DFT results

* AlLa2ScO6 in R3: DFT (r2SCAN) harmonic average of the effective mass of holes over crystal directions 1.894 mₑ
* PbGeSiO6 in P2: DFT-PBE D_calc 4.085 g/cm3, avg. NN distance r_NN 1.728 Å, unit-cell edge length a 5.499 Å, b 6.077 Å, lattice parameter c 5.586 Å, angle β between the conventional lattice vectors a and c 118.4 degrees
* Al4ZnNiMn2 in Pmmm: WC (remark: doubtful: it includes the strain energy of another functional's geometry) enthalpy of formation -0.3 eV atom⁻¹
* Al6WNb in Cmmm: DFT (r2SCAN) enthalpy of formation -0.3 eV atom⁻¹
* NbTa5 in P2/m, under uniaxial strain of +2.4% in the [001] direction: revPBE computed band gap E_g 0.0 eV
* GaInCu2O4 in P-3m1, under uniaxial strain of -1% in the [0001] direction: DFT-PBE CBM effective mass 0.47 mₑ
* MoW3Ta2N6 in Amm2, under uniaxial strain of +4.5% in the [010] direction: TPSS V/N 11 A^3/atom
* In2PO5 in P-1, biaxially strained by -1.5% in the (001) plane, cell otherwise fixed: DFT-PBEsol avg. NN distance r_NN 1.763 Å, d_min(O–first shell) 1.532 Å, largest O–ligand distance in the first coordination shell 2.253 Å
* Ga2ScBN4 in Pm: SevenNet-0 (machine-learned potential) enthalpy of formation -0.7 eV atom⁻¹
* zinc-blende BeSe in F-43m: MS2 computed band gap E_g 3.1 eV; vs experiment: band gap = 4.3 eV (adamantine, 300 K)
* atokite (SnPd3), +1% axial strain along [111] at fixed cross-section: rev-vdW-DF2 lowest q = 0 optical phonon frequency ν_opt (minus sign if imaginary) 102.0 cm⁻¹
* SnS2 in Fd-3m: hybrid DFT (HSE06) computed band gap E_g 1.9 eV; vs experiment: SnS2 (P-3m1): band gap = 2.2 eV (n-type)
* InSc2YAs4 in I4/mmm: DFT-PBE density of states within about 0.2 eV of the Fermi energy 0.174 states/eV per atom
* L12-ordered Ni3Co: SevenNet-l3i5 (machine-learned potential) V/N 11 A^3/atom
* rock-salt ScN: DFT-PBE incompressibility 200 GPa; vs experiment: bulk modulus = 221 GPa (powder, synchrotron XRD in a diamond anvil cell to 53.9 GPa)
* Li2InAl in Fm-3m: DFT-PBE incompressibility 38 GPa
* orthorhombic tridymite (SiO2) in C222_1: DFT-PBEsol largest Si–ligand distance in the first coordination shell 1.620 Å
* MnCo in P4/mmm, -1% biaxial strain in the (110) plane: WC Fermi-level density of states 1.057 states/eV per atom, avg. Fermi velocity v_F 3.656 10⁵ m/s, spin polarization near E_F 33.88 %, max. atomic spin moment m_s 0.817 μB
* BiCdBaF in P4/nmm, +2% axial strain along [001] at fixed cross-section: DFT-PBE strain energy per atom 1.305 meV atom⁻¹, σ (uniaxial, tension positive) 0.745 GPa
* NiRhRuCu in F-43m: DFT-PBEsol D_calc 10.88 g/cm3, avg. NN distance r_NN 2.529 Å, unit-cell edge length a 5.840 Å, average Rh-site bond length (8 nearest neighbors) 2.529 Å
* fluorite-type SnO2 in Fm-3m: r2SCAN+D3(BJ) (remark: doubtful: it includes the strain energy of another functional's geometry) enthalpy of formation -1.8 eV atom⁻¹; vs experiment: SnO2 (tetragonal, P42/mnm): formation enthalpy = -577.6 kJ/mol, or -1.995 eV/atom (298.15 K)
* RuLaBa2O6 in P-1, +2% axial strain along [100] at fixed cross-section: DFT-PBEsol net magnetic moment μ 0.3 μB/atom
* ZnSnSe2 in R-3m: rev-vdW-DF2 V/N 27 A^3/atom
* Zn5SSe3Te in Imm2, +3% biaxial strain in the (001) plane: Stillinger-Weber (force field) V/N 24 A^3/atom